Simulation summary

WC gives a two-dimensional (2D) nanosheet of Nb4SiSe4 (at the lattice parameters of Nb4SiTe4) a workfunction of 5.28 eV.
MACE-MPA-0 (machine-learned potential) gives SiSn (P3m1) (+3% biaxial strain in the (0001) plane) an E_strain of 13.22 meV atom⁻¹ and a mean in-plane stress σ∥ (positive = tensile) of 2.481 GPa.
r²SCAN predicts that CuAu-ordered InGaSb2 has a V/N of 32.0 Å³/atom.
MACE-MPA-0 (machine-learned potential) gives CaHfO2 (#160) a V/N of 16.8 Å³/atom.
LDA gives SbB5P6 (#189) (P = 2 GPa) a density of states within about 0.4 eV of the Fermi energy of 0.277 states/eV per atom.
GFN1-xTB (tight binding) predicts that C (Fd-3m) (+3% biaxial strain in the (110) plane) has a V/N of 5.9 Å³/atom. Experiment gives unstrained C (Fd-3m) a volume of 5.67 Å³/atom (diffraction).
revPBE predicts that a two-dimensional (2D) nanosheet of Mo2Se3S (remark: doubtful) has an ionization potential (IP) of 5.52 eV.
HSE06@PBE gives Ga2Al3Sb5 (#8) ((001) plane strained biaxially by -1.5%) a calculated bandgap of 1.23 eV.